| crystal | space group | case | experiment | functional | remark | result |
|---|---|---|---|---|---|---|
| K₄NiP₂S₈ | P-1, no. 2 | - | - | PBEsol | - | Debye temperature from elastic constants 196.6 K |
| wurtzite AsB | P6₃mc, no. 186 | -4.5% uniaxial strain along [0001] | unstrained AsB (F-43m): volume 13.63 Å³/atom (diffraction) | WC | - | atomic volume 13.1 Å3/atom |
| Br₃Rh | C2/m, no. 12 | at 1 GPa | - | PET-MAD-S 1.6+D3(BJ) (machine-learned potential) | - | softest optical mode frequency at q = 0 (negative if unstable) 74.82 cm⁻¹ |
| CoPdPt₂ | P-1, no. 2 | - | - | PBEsol | - | atomic volume 14.0 Å3/atom |
| GeO₃Sn | R-3c, no. 167 | - | - | DSH | - | calculated electronic band gap 3.84 eV |
| Au₄MnSc | P4/mmm, no. 123 | - | - | rVV10 | - | electronic density of states near the Fermi level (within about 0.4 eV) 0.377 states/eV per atom; degree of spin polarisation around E_F 1.41 %; largest atomic spin magnetic moment 3.813 μB |
| tetragonal O₂Zr | - | +1% uniaxial strain along [100] | - | TM | - | E(ε) − E(0) 0.735 meV atom⁻¹; σ (uniaxial, tension positive) 2.221 GPa |
| CuIrMg₄ | I422, no. 97 | at 2.5 GPa | - | HISS | without LO-TO splitting | highest-frequency Γ mode without LO–TO splitting 317 cm⁻¹ |
| ordered PbS₀.₆Se₀.₄ | R-3m, no. 166 | - | - | AM05 | doubtful: it includes the strain energy of another functional's geometry | E_f -0.50 eV/atom |
| hexagonal Al₄C₄Si | - | +2.25% uniaxial strain along [11-20] | - | PBEsol | - | softest optical mode frequency at q = 0 (negative if unstable) 80.32 cm⁻¹; mean high-frequency relative permittivity 8.010; mean long-wavelength refractive index 2.830 |
| AgCu₅Pt₄ | Pmmm, no. 47 | - | - | MACE-MPA-0 (machine-learned potential) | - | B_0 150 GPa |
| CsNbTe₄Tl₂ | I-42m, no. 121 | - | - | PET-OMat-S+D3(BJ) (machine-learned potential) | - | single-crystal elastic constant C44 4.55 GPa; Poisson's ratio (Hill) 0.331; longitudinal sound speed in the polycrystalline material 1.973 km/s; speed of sound (shear waves, polycrystal) 0.992 km/s; Debye temperature from elastic constants 98.33 K |
| GeHfO₄ | Cmmm, no. 65 | - | - | LDA | - | average electron effective mass 0.34 m0 |
| Cu₄HfIr | F-43m, no. 216 | - | - | LDA | - | calculated electronic band gap 0.00 eV |
| Ba₃O₉Sc₄ | R3, no. 146 | on the lattice of Ba3Y4O9 | - | HSE06 | - | calculated electronic band gap 4.81 eV |
| Cd₄Mg₃S₅Se₂ | R3m, no. 160 | - | - | r2SCAN | - | directional harmonic mean hole mass ⟨1/m_h*⟩⁻¹ 0.580 m0 |
| O₄Ru | C2/c, no. 15 | at 6 GPa | - | MACE-MPA-0+D3(BJ) (machine-learned potential) | - | softest optical mode frequency at q = 0 (negative if unstable) 71.33 cm⁻¹ |
| AlS | P6₃/mmc, no. 194 | - | - | rVV10 | - | softest optical mode frequency at q = 0 (negative if unstable) 26.88 cm⁻¹ |
| B₂CuLaRu | I-4m2, no. 119 | - | - | r2SCAN | - | ρ_ab (phonon-limited, 300 K) 32.68 μΩ-cm; c-axis electron-phonon resistivity at 300 K 19.67 μΩ-cm; dimensionless electron–phonon coupling λ_el-ph 0.416; electron mean free path λ (300 K) 6.039 nm |
| NbTa2W3 | P4/mmm | - | - | AM05 | doubtful: it includes the strain energy of another functional's geometry | E_f -0.08 eV/atom |
| In₃NiPd | P3m1, no. 156 | - | - | TM | - | calculated electronic band gap 0.00 eV |
| Ag₂Pd₃Sn₂ | R3m, no. 160 | - | - | PBEsol | - | ρ(300 K) 10.7 μΩ-cm |
| In2Al3P2Sb3 | R3m | - | - | PBEsol | without LO-TO splitting | highest-frequency Γ mode without LO–TO splitting 413 cm⁻¹ |
| Ga3NPSb | P3m1 | +0.75% shear strain between [0001] and [11-20] | - | r2SCAN | - | softest optical mode frequency at q = 0 (negative if unstable) 49.63 cm⁻¹ |
| As₄Th₃ | R-3m, no. 166 | - | - | PET-OMat-S (machine-learned potential) | without LO-TO splitting | highest-frequency Γ mode without LO–TO splitting 186 cm⁻¹ |
| CsLiCdTe2 | I-4m2 | - | - | TM | - | E_f -0.92 eV/atom |
| Nb₂Rh₃Ta | P4/mmm, no. 123 | - | - | SevenNet-l3i5 (machine-learned potential) | - | atomic volume 16.1 Å3/atom |
| F₆MoV | R-3, no. 148 | +1.5% uniaxial strain along [11-20] | - | HSE06 | - | net spin moment 0.62 Bohr magnetons per atom |
| Al₂As₂InN | Cm, no. 8 | - | - | SevenNet-0 (machine-learned potential) | doubtful: it relaxed to a cell whose proportions differ from the given one's by over 8% | E_f -0.38 eV/atom |
| delta′-NTi₂ | I4₁/amd, no. 141 | -1% biaxial strain in the (100) plane | - | PET-OMAD-S (machine-learned potential) | without LO-TO splitting | highest-frequency Γ mode without LO–TO splitting 680 cm⁻¹ |
| SeSnSr₂Te₃ | Ama2, no. 40 | - | - | evGW0@r2SCAN | - | calculated electronic band gap 2.57 eV |
| BeS₅Zn₄ | I-4m2, no. 119 | +2.4% biaxial strain in the (001) plane, other dimensions held | - | PBEsol | - | static ε_r 9.3 |